1. Y6P3As2Bi in C2/m, on the lattice of La6P3As2Bi: r2SCAN meta-GGA density of states within about 0.4 eV of the Fermi level 0.089 states/eV per atom
2. C5H8NO3PSe in P2_1/c, no. 14: r2SCAN+D3(BJ) (remark: doubtful) mean electron effective mass 8.08 m_e
3. ZrRuSi in P-62m, no. 189, under +1.2% shear between [1-100] and [0001]: WC computed band gap 0.0 eV; vs measured: unstrained ZrRuSi (Fe2P type, P-62m): band gap 0 eV (a metal, no gap)
4. ordered In0.5Al0.5Sb in Cm, no. 8: r2SCAN meta-GGA volume 26 Å³/atom
5. Sr3V2O8 in C2, no. 5, biaxially strained by -0.8% in the (001) plane: DFT (PBEsol) lattice constant a 9.603 Å, lattice constant b 5.532 Å, lattice constant c 7.439 Å, density 4.587 g/cm³, mean distance to the nearest neighbour 1.883 Å, shortest distance from V to its first shell of neighbours 1.701 Å
6. Mn4TaNbO9 in P3c1: PET-OMat-S (machine-learned potential) (remark: without LO-TO splitting) highest zone-center phonon frequency 742 cm-1
7. Pt2S2SeTe in P21/m: AM05 (remark: doubtful: it includes the strain energy of another functional's geometry) formation energy -0.3 eV/atom
8. ordered NaGaSe0.5Te1.5 in Fmm2, no. 42, +2.4% biaxial strain in (010), no Poisson relaxation: DFT-LDA computed band gap 0.4 eV
9. ordered AgGaSe1.5S0.5 in Fmm2, no. 42: PET-MAD-S 1.6 (machine-learned potential) formation energy -0.4 eV/atom
10. VTiNbS6 in Cm, no. 8: vdW-DF-cx net magnetic moment 0.2 μB/atom
11. ScO2 in C2/m, no. 12, +2.4% biaxial strain in (001), no Poisson relaxation: DFT (PBEsol) (remark: doubtful: two programs disagree under PBEsol) energy relative to the unstrained cell 15.53 meV/atom
12. Cd5S3SeTe in R3m: HSE06 hybrid DFT computed band gap 0.0 eV
13. TiSi3O8 in P2/m, +1.5% biaxial strain in the (001) plane: PBE0 computed smallest direct gap 3.599 eV
14. TaPt2Al5 in I4/mmm, no. 139: SCAN+rVV10 (remark: doubtful: it includes the strain energy of another functional's geometry) formation energy -0.7 eV/atom
15. FeRh3Al2 in P4/mmm, no. 123, biaxially strained by -1.6% in the (001) plane: DFT-LDA net magnetic moment 0.6 μB/atom
16. In3Al2B3P8 in P222, +2% biaxial strain in the (010) plane: DFT (PBEsol) (remark: doubtful) mean electron effective mass 0.34 m_e
17. Sc5AgS8 in F-43m, no. 216, biaxially strained by +1% in the (111) plane: revPBE0 computed band gap 3.2 eV
18. IrAl8 in I4/mmm, no. 139, under 20 GPa: r2SCAN meta-GGA density of states within about 0.2 eV of the Fermi level 0.373 states/eV per atom
19. Gd2CrO6 in I-42m, no. 121, cell parameters taken from Gd2MoO6: MVS computed band gap 2.4 eV
20. Pb2Cd2SnS5 in I4mm, no. 107, biaxially strained by -0.5% in the (110) plane: HSE06 hybrid DFT lattice constant a 4.091 Å, lattice constant c 28.65 Å, density 6.362 g/cm³, mean distance to the nearest neighbour 2.664 Å, shortest distance from Sn to its first shell of neighbours 2.616 Å, longest distance from Sn to its first shell of neighbours 3.495 Å
21. Ti5Ge3O in P6_3/mcm, no. 193: DFT-LDA density of states within about 0.4 eV of the Fermi level 0.594 states/eV per atom
22. Li9Mg2ZnO3 in P-3m1, no. 164: DFT (PBEsol) formation energy -0.8 eV/atom
23. PtS2 in R-3m, no. 166, under 8 GPa: evGW0@PBEsol computed band gap 1.5 eV; vs measured: PtS2 (P-3m1) at ambient pressure: band gap 0.7 eV (powder, quoted from Hulliger)
24. ordered In0.75Al0.25P0.5Sb0.5 in Amm2, no. 38: PET-MAD-S 1.6 (machine-learned potential) formation energy -0.3 eV/atom
25. MgZn5S3Te3 in P3m1: DFT-LDA computed smallest direct gap 0.332 eV
26. CdZrF6 in P-31c, on the lattice of ZnZrF6: r2SCAN meta-GGA mean distance to the nearest neighbour 2.030 Å, mean distance from the Cd site to its 6 nearest neighbours 2.199 Å
27. Rb2TeBr2Cl2I2 in C2/m, no. 12, -1.5% uniaxial deformation along [010]: DFT (PBEsol) volume 36 Å³/atom
28. Ta2O5 in Pbam, no. 55: mBJ mean electron effective mass 0.83 m_e
29. ScPtAuAl in F-43m, no. 216: MACE-MPA-0 (machine-learned potential) bulk modulus 131 GPa
30. Al6N2P3As in P3m1, no. 156: MACE-MPA-0 (machine-learned potential) formation energy -0.6 eV/atom
31. HfFe2Pd9 in P4/mmm, no. 123: PET-OMat-S (machine-learned potential) shear modulus (Hill average) 71.78 GPa, Young's modulus (Hill average) 188.0 GPa, elastic constant C11 228.5 GPa, elastic constant C12 136.3 GPa, elastic constant C13 134.1 GPa, elastic constant C33 218.0 GPa
32. HfZr2Rh3 in Immm, no. 71: r2SCAN meta-GGA density of states within about 0.2 eV of the Fermi level 0.426 states/eV per atom